Simulation summary

- Mo1 Nb1 Se1 Te3 [No. 187], -2.25% uniaxial strain along [1-100]: LDA density of states within about 0.4 eV of the Fermi level 0.555 states/eV per atom
- tetradymite-type Sb2SeTe2: r2SCAN+D4 calculated band gap 0.15 eV [experiment: band gap 0.34 eV (296 K, optical transmission)]
- As1 Nb9 O25 [No. 85], +3% uniaxial strain along [110]: PET-MAD-S 1.6 (machine-learned potential) energy relative to the unstrained cell 7.002 meV/atom, uniaxial stress, positive in tension 5.440 GPa
- Cu6SnMoS8 [F-43m], at 8 GPa: HSE volume 18.1 Å³ per atom